DFT results

CuIn₂GeO₆ (P6̄m2, hexagonal) was studied in CHGNet 0.3.0 (machine-learned potential), where its volume equals 12.1 Å³/atom.

Na₂Pd₃Ni₃Ge₄ (P6/mmm, hexagonal) (uniaxial strain ∥ [0001]: -0.5%) was studied in PET-OMat-S (machine-learned potential), where its energy relative to the unstrained cell equals 0.165 meV/atom and its uniaxial stress, positive in tension equals -0.633 GPa.

A sheet of YSb3Te6 (on the lattice of BiSb3Te6) was studied in hybrid DFT (HSE06) (remark: doubtful), where its electron affinity equals 4.36 eV.

Within RPBE, Co₃Fe (Pm3̄m, cubic) is found to have a net moment of 1.90 μB/atom.

Within PBEsol+SOC, a nanosheet of VReS₄ (in the unit cell of MoReS₄) is found to have an electron affinity of 4.89 eV.

Within GLLB-SC, vacancy-ordered double perovskite Cs2PtBr6 (Fm-3m) is found to have a computed band gap of 2.52 eV. As measured, it has an optical gap of 1.88 eV (powder).

fluorite cadmium difluoride (Fm3̄m, cubic) (in the unit cell of CaF₂) was studied in DFT (PBEsol), where its static permittivity equals 8.7. When unstrained CdF2 (fluorite, Fm-3m) is measured, the static permittivity is 8.33 (298 K).

Within PET-OMAD-S (machine-learned potential), Hf₂CSi (R3̄m, rhombohedral) is found to have a bulk modulus of 156 GPa.

TiSe₂O₆ (P2₁/c, monoclinic) (biaxially strained by -3% in the (100) plane) was studied in DFT (PBE), where its volume equals 14.4 Å³/atom. Experimentally, unstrained TiSe2O6 (P21/c) has a volume of 13.75 Å³/atom (diffraction).

Within DFT (PBE), 2H-copper scandium oxide is found to have a bulk modulus of 136 GPa.

A sheet of NbWTe4 (+2% uniaxial strain along a shortest lattice vector) was studied in DFT-LDA, where its transverse strain in the plane equals -0.494 %.

Within DFT (PBE), a nanosheet of ordered SnS₀.₂₅Te₁.₇₅ (in the unit cell of Mo₄STe₇) is found to have a density of states within about 0.2 eV of the Fermi level of 0.488 states/eV per atom.

ordered YAl₀.₅Ga₀.₅N₂ (R3m, rhombohedral) (in the unit cell of Y₂ScGaN₄) was studied in hybrid DFT (HSE06), where its computed smallest direct gap equals 2.288 eV.

Mn3O4 (Fd-3m) was studied in DFT (r2SCAN), where its net moment equals 1.86 μB/atom. When Mn3O4 (spinel) is measured, the saturation moment per atom is 0.264 μB (4 K).

Within SCAN, ordered In₀.₂Ga₀.₈P (R3m, rhombohedral) (pressure: 1 GPa) is found to have a mean electron mass of 0.21 m_e.

Ba₂SrTi₃O₉ (P4/mmm, tetragonal) was studied in rigid-ion Morse (force field), where its volume equals 12.6 Å³/atom.

B2NP (Cmm2) (at 1 GPa) was studied in r²SCAN+D3(BJ), where its longest distance from B to its first shell of neighbours equals 1.548 Å and its change in volume equals -3.397 %.

Ni₂GaAs (Pmc2₁, orthorhombic) was studied in DFT (PBEsol), where its lattice constant a equals 3.520 Å, its lattice constant b equals 5.680 Å, its lattice constant c equals 5.292 Å, its density equals 8.224 g/cm³, its mean distance to the nearest neighbour equals 2.332 Å and its shortest distance from Ga to its first shell of neighbours equals 2.365 Å.

aluminum orthoarsenate (I4̄, tetragonal) was studied in DFT (PBEsol), where its volume equals 16.5 Å³/atom. In the lab, AlAsO4 (P3121) shows a volume of 13.66 Å³/atom (diffraction).

LaAl3C3 (P63/mmc) was studied in DFT (PBEsol), where its lattice constant a equals 3.472 Å, its lattice constant c equals 17.83 Å, its density equals 4.564 g/cm³, its mean distance to the nearest neighbour equals 2.132 Å, its shortest distance from C to its first shell of neighbours equals 2.001 Å and its longest distance from C to its first shell of neighbours equals 2.115 Å.

Within DFT (r2SCAN), Y₄V₃SnO₁₄ (R3̄m, rhombohedral) is found to have a net moment of 0.14 μB/atom.

Within DFT (PBEsol), cubic Heusler Mn₃Ga (in the unit cell of Ru₃Ga) is found to have a net moment of 1.58 μB/atom. In the lab, Mn3Ga (cubic D0_3, Fm-3m) shows a saturation moment per atom of 0.133 μB (film, 300 K, on V-buffered MgO, possible atomic disorder).

Ni₃Cu₄Al₅ (Cmm2, orthorhombic) was studied in SevenNet-0 (machine-learned potential) (remark: doubtful: it relaxed to a cell whose proportions differ from the given one's by over 8%), where its volume equals 13.2 Å³/atom.

Within DFT (PBE), BaCoFeAs₂ (I4̄m2, tetragonal) (biaxially strained by -2% in the (001) plane) is found to have a density of states within about 0.2 eV of the Fermi level of 0.574 states/eV per atom, an energy relative to the unstrained cell of 7.882 meV/atom and a mean in-plane stress, positive in tension of -3.064 GPa.